Computed values

Ba4YLu3O10 [C2]
functional: B3LYP+SOC
mean atomic volume: 19 Å3/atom

TiMo2Ru [F-43m], at 9 GPa
functional: GW (G₀W₀@PBEsol)
remark: doubtful
DOS near E_F (about ±0.2 eV): 0.335 states/eV per atom

cubic perovskite barium tin oxide
functional: AK13
average ε_∞: 4.183
n_avg (long-wavelength limit, mean over directions): 2.045
n_e − n_o: 0.000
observed: electronic permittivity 3.3 (cubic perovskite, single crystal), refractive index 2.2 (cubic perovskite, single crystal, at 400 nm)

MgSn5Te6 [C2/m]
functional: HSE06
remark: doubtful: it includes the strain energy of another functional's geometry
formation enthalpy: -0.4 eV per atom

GaBNAs [P-6m2], at 1 GPa
functional: rev-vdW-DF2
remark: without LO-TO splitting
maximum zone-center phonon frequency (no LO-TO splitting): 914 cm⁻¹

AgAs [P-3m1]
functional: rMS-RPBEl
formation enthalpy: 0.2 eV per atom

MgRhZn [Amm2], +3% biaxial strain in the (100) plane
functional: r2SCAN+rVV10
DOS near E_F (about ±0.2 eV): 0.246 states/eV per atom

PtSnTe3S [P3m1], +0.5% uniaxial deformation along [11-20]
functional: r2SCAN+D3(BJ)
softest optical mode frequency at q = 0 (negative if unstable): 28.01 cm⁻¹

Ba3GeSn2O9 [P-3m1]
functional: PBEsol
mean atomic volume: 13 Å3/atom

Lu3InS [Pm-3m]
functional: r²SCAN
mean atomic volume: 25 Å3/atom

Ga2SiS [I-42d]
functional: PBEsol
elastic stiffness coefficient c33: 103.6 GPa
elastic stiffness coefficient c44: 45.51 GPa
Poisson's ratio (Voigt–Reuss–Hill average): 0.280
polycrystalline longitudinal elastic wave velocity v_l: 5.522 km/s
transverse wave speed c_T in a polycrystalline solid: 3.055 km/s
θ_D from elastic constants: 363.1 K

Ti2AlRh [P4/mmm]
functional: N12
formation enthalpy: -0.6 eV per atom

PdCuZn2 [P4/mmm]
functional: r²SCAN
ρ_0λ within the basal plane: 8.044 10⁻¹⁶ Ω m²
ρ × λ parallel to the c axis: 8.088 10⁻¹⁶ Ω m²

Hg2AlBiO6 [R3]
functional: MACE-MPA-0 (machine-learned potential)
mean atomic volume: 14 Å3/atom

SrMgS2 [P4/mmm]
functional: RPA@r2SCAN
formation enthalpy: -2.0 eV per atom

Ru3As7P5 [P1], +3% uniaxial strain along [010]
functional: r²SCAN
softest optical mode frequency at q = 0 (negative if unstable): 123.9 cm⁻¹

AgInCl4 [I-4]
functional: PET-MAD-S 1.6+D3(BJ) (machine-learned potential)
remark: without LO-TO splitting
maximum zone-center phonon frequency (no LO-TO splitting): 318 cm⁻¹

NbCoSn [F-43m]
functional: PBEsol+DMFT
calculated electronic band gap: 0.8 eV

Pd4Se [P-42_1c], uniaxial [001] strain of +3.6%, laterally clamped
functional: PBEsol
calculated electronic band gap: 0.0 eV
observed: unstrained Pd4Se (P-421c): band gap 0 eV (a metal, no gap)

MgZn2CdSTe3 [Pm]
functional: PBEsol
remark: doubtful
average ε_∞: 7.624
n_avg (long-wavelength limit, mean over directions): 2.761

Cr3SnGe2 [P6/mmm]
functional: r²SCAN
crystal density: 7.346 g/cm3
mean nearest-neighbour (NN) spacing: 2.539 angstrom
unit cell dimension a: 5.189 angstrom
c-axis length: 4.072 angstrom
Cr-site bond length averaged over the 10 nearest neighbours: 2.568 angstrom

In3Ga2AsBi4 [R3m]
functional: PET-MAD-S 1.6 (machine-learned potential)
elastic stiffness coefficient c44: 18.34 GPa
Poisson's ratio (Voigt–Reuss–Hill average): 0.279
polycrystalline longitudinal elastic wave velocity v_l: 3.147 km/s
transverse wave speed c_T in a polycrystalline solid: 1.743 km/s
θ_D from elastic constants: 178.9 K

CuIn3As2S2 [P-4m2]
functional: SevenNet-l3i5 (machine-learned potential)
softest optical mode frequency at q = 0 (negative if unstable): 49.07 cm⁻¹

KAlSe2 [I-42d]
functional: rev-vdW-DF2
mean atomic volume: 29 Å3/atom

BaMnO2 [Cmcm], with the lattice vectors of BaCuO2
functional: r²SCAN
softest optical mode frequency at q = 0 (negative if unstable): 66.51 cm⁻¹

Y2AlInO6 [Cm], -2% biaxial strain in the (100) plane
functional: PET-MAD-S 1.6 (machine-learned potential)
remark: without LO-TO splitting
maximum zone-center phonon frequency (no LO-TO splitting): 771 cm⁻¹

tantalum diarsenide (TaAs2) [P6_222], at 10 GPa
functional: SevenNet-0 (machine-learned potential)
mean atomic volume: 16 Å3/atom

MgZn7SSe7 [P3m1]
functional: PBEsol
elastic stiffness coefficient c13: 38.17 GPa
elastic stiffness coefficient c33: 120.5 GPa
elastic stiffness coefficient c44: 20.23 GPa
Poisson's ratio (Voigt–Reuss–Hill average): 0.322
polycrystalline longitudinal elastic wave velocity v_l: 4.440 km/s
transverse wave speed c_T in a polycrystalline solid: 2.276 km/s

Ti3Rh2Ag [P4/mmm]
functional: HSE06
degree of spin polarisation around E_F: 10.22 %
maximum local spin moment: 1.037 μ_B

TaWRu4Rh2 [C2/m]
functional: HSE06
calculated electronic band gap: 0.0 eV

MoSTe [F-43m]
functional: HSE12
mean atomic volume: 22 Å3/atom

Zr3In [Pmmm]
functional: PBEsol
mean atomic volume: 22 Å3/atom
observed: Zr3In (Pm-3m): volume 22.18 Å³/atom (diffraction)